Calculated properties

- nickelous oxide [R-3m, #166], substitutional chromium on the nickel site, 1 in 14: mBJ highest spin moment of any atom 3.190 μB
- Na2Au [I4/mcm, #140], substitutional tungsten on the sodium site, 1 in 16: MACE-MPA-0 (machine-learned potential) substitution energy 4.4 eV
- KRbAu2 (110) surface [Fm-3m, #225], 8.7 Å film: PBE+D3 ionization energy 3.0 eV
- Mo [Im-3m], (110) surface, 11.2 Å film: DFT-PBE workfunction 4.5 eV; vs experiment: work function 4.95 eV ((110) face)
- Hf2TiC3 [P-3m1, #164], neutral titanium monovacancy, 24-atom cell: DFT-PBE average outward displacement of the defect's nearest neighbors 0.087 angstrom, largest displacement magnitude among host-lattice atoms 0.088 angstrom
- AgCrS2 [R3m], (11-20) surface, 7.1 Å film: DFT-r2SCAN ionization energy 5.4 eV
- GaAlN2 [P3m1, #156], neutral aluminum monovacancy, 36-atom cell, from the pure elements: PBE+D3(BJ) (remark: doubtful: it includes the strain energy of another functional's geometry) energy of formation 9.6 eV
- NaLi3TiSe4 [P-43m]: DFT-PBEsol enthalpy of formation -1.2 eV atom⁻¹
- Ta3CN2 (010) surface [Ama2, #40], 9.1 Å film: DFT-PBE workfunction 4.6 eV
- ε-Cu3Sn [Pmmn], Bi substituting for Sn, 12.5% Bi: DFT-PBEsol density of states N(E) averaged over approximately EF ± 0.4 eV 0.255 states/eV per atom
- Sn2SSe2Te [Pm, #6], isolated sheet, 1 layer: rev-vdW-DF2 (remark: doubtful) workfunction 5.5 eV
- HfZr2TiSi8 [Cm], neutral Zr vacancy (site 2 of 2), 36-atom cell: DFT-r2SCAN average outward displacement of the defect's nearest neighbors -0.136 angstrom, largest displacement magnitude among host-lattice atoms 0.215 angstrom